Simulation summary

Task: estimate the LDA result for trigonal lead germanide (PbGe3) (space group P3m1).
Answer: lowest optical phonon at the zone centre (negative if imaginary) 36.71 cm⁻¹

Q: What does PBE give for auricupride (AuCu3)?
A: The volume is 13 Å³/atom.
Measurements on it find a volume of 13.08 Å³/atom (diffraction).

Task: estimate the PBEsol result for Ir2NiCuAl8 (space group C222).
Answer: volume 15 Å³/atom

Task: estimate the LDA result for FeCo2NiB4 (space group Pm).
Answer: volume 7 Å³/atom

Q: What does r2SCAN give for TiSiO4 (space group F-43m)?
A: The elastic Debye temperature is 471.2 K.

Task: estimate the LDA result for 3R-S2W (space group R3m) (+1% uniaxial strain along [0001]).
Answer: hole mass (harmonic mean over directions) 0.667 m_e, energy relative to the unstrained cell 0.210 meV/atom and uniaxial stress, positive in tension 0.383 GPa
In the lab, S2W (single layer, P63/mmc) shows a hole mass of 0.4 m_e (monolayer, film, 110 K, ARPES).

Task: estimate the PBEsol result for orthorhombic gallium aluminum arsenide (Ga2AlAs3) (space group Imm2) (+3% uniaxial strain along [010]) (remark: without LO-TO splitting).
Answer: top optical phonon 348 cm-1

Q: What does CHGNet 0.3.0 (machine-learned potential) give for HfVO4 (space group Pmn21) (remark: without LO-TO splitting)?
A: The top optical phonon is 588 cm-1.

Task: estimate the RPBE result for HfMoN2 (space group P-6m2).
Answer: theoretical band gap 0.0 eV

Q: What does r2SCAN give for monoclinic niobium zirconium titanium silicide (NbZrTi2Si4) (space group Pm)?
A: The density of states within about 0.2 eV of the Fermi level is 0.425 states/eV per atom.

Task: estimate the r2SCAN result for rhombohedral ordered Sn0.5Ge0.5 (space group R-3m) (-3% biaxial strain in the (11-20) plane).
Answer: lattice constant c 20.84 Å, density 5.657 g/cm³, mean distance to the nearest neighbour 2.573 Å, shortest distance from Ge to its first shell of neighbours 2.542 Å, longest distance from Ge to its first shell of neighbours 2.604 Å and strain normal to the (11-20) plane 2.413 %

Q: What does revTPSS give for monoclinic zirconium niobium silicide (ZrNb3Si4) (space group Pm)?
A: The density of states within about 0.2 eV of the Fermi level is 0.550 states/eV per atom.

Task: estimate the PBE result for orthorhombic scandium lead tantalum oxide (ScPb2TaO6) (space group Amm2) (+1% biaxial strain in the (001) plane).
Answer: volume 14 Å³/atom

Task: estimate the PBEsol result for cubic Cs3AlF6 (space group Fm-3m).
Answer: mean electron mass 0.43 m_e

Q: What does PET-MAD-S 1.6 (machine-learned potential) give for rhombohedral ordered Hg0.4Mg0.6S0.8Se0.2 (space group R3m)?
A: The shear modulus (Hill average) is 16.30 GPa, the Young's modulus (Hill average) is 44.44 GPa, the elastic constant C11 is 75.66 GPa, the elastic constant C12 is 45.37 GPa, the elastic constant C13 is 40.06 GPa and the elastic constant C33 is 84.46 GPa.

Task: estimate the PBE result for CuSnAlAs2 (space group Pmmm).
Answer: energy of formation 0.2 eV/atom